| Crystal | Space group | System | experiment | Theory | Calculated band gap E_g [eV] |
|---|---|---|---|---|---|
| chalcopyrite CuGaSe2 | I-42d | +1.6% biaxial strain in the (001) plane | unstrained CuGaSe2 (chalcopyrite, I-42d): band gap 1.68 eV (300 K) | PBEsol0 | 1.8 |
| Ti4TeSe3 | P-6m2 | on the lattice of Ti4TeS3 | - | PBE+U | 0.0 |
| zinc-blende GaN | - | - | band gap 3.27 eV (zincblende, direct) | PBEsol+D3(BJ) | 1.7 |
| SnGe9 | Imm2 | at 2 GPa | Ge0.9Sn0.1 (alloy, Fd-3m): smallest direct gap 0.53 eV (film, 59 nm, 82 K, photovoltage spectroscopy) | DFT (PBEsol) | 0.0 |